r²SCAN run on Gd3GaO6 (Cmc21) (remark: without scattering by spins) finished: r2SCAN phonon thermal conductivity in the a direction at room temperature from Boltzmann transport theory = 4.85 W/mK, lattice thermal conductivity along the b axis at room temperature (BTE, r2SCAN) = 4.06 W/mK, lattice contribution to the c-axis thermal conductivity at room temperature from Boltzmann transport theory at the r2SCAN level = 6.23 W/mK, isotopically pure average lattice thermal conductivity at room temperature (r2SCAN, BTE) = 5.07 W/mK, maximum directional lattice thermal conductivity at room temperature from the Boltzmann transport equation with r2SCAN = 6.23 W/mK; vs observed: thermal conductivity = 3.2 W/(m K) (polycrystal, 98% dense, 295 K, laser flash)